Computed values

compound; symmetry; system; method; calculated Eg [eV]; measured
LaPRh(11-20) surface; P6_3/mmc; 8.2 Å film; HSE06; 0.0; bulk LaPRh (I41md): band gap 0 eV (a metal, no gap)
ClRhTe; C2/m; free-standing 2D crystal, 1 layer; HSE06+D3(BJ); 2.3; bulk ClRhTe (C2/m): band gap 0.7 eV (295 K, transmission EELS excitation onset)
HfRh2Y2(100) surface; P4/mbm; 13.9 Å film; v2-sregTM; 0.0; -
CoIrRu2; P-6m2; -; PBEsol; 0.0; -
Cd2Zn2S3Te; R3m; -; HSE06; 0.5; -
La2MgO6Si(100) surface; I4/m; 8.0 Å film; PBEsol+D3(BJ); 3.6; -
OZnZr2; Cmcm; -; HSE06; 0.0; -
Cu2Ge2Mg2Y; R-3m; -; HSE06; 0.0; -
AuNi2Sn2(11-20) surface; P3m1; 8.5 Å film; LDA; 0.0; -
Mo2S8SnV; Imm2; -; HSEsol; 0.0; -
La3Pt3Ge; P-1; -; r²SCAN+SOC; 0.0; -
Ge2O6SnZn(001) surface; C2/c; 10.6 Å film; HISS; 3.9; -
AsPt(10-10) surface; P6_3/mmc; 13.4 Å film; r²SCAN+D3(BJ); 0.0; -
Pt3Rh; Fmmm; -; SCAN+rVV10; 0.0; -
Zn4In4GaGe3; P1; -; HSE06; 0.0; -
C4NbTa2V(11-20) surface; R-3m; 6.2 Å film; HSE06; 0.0; -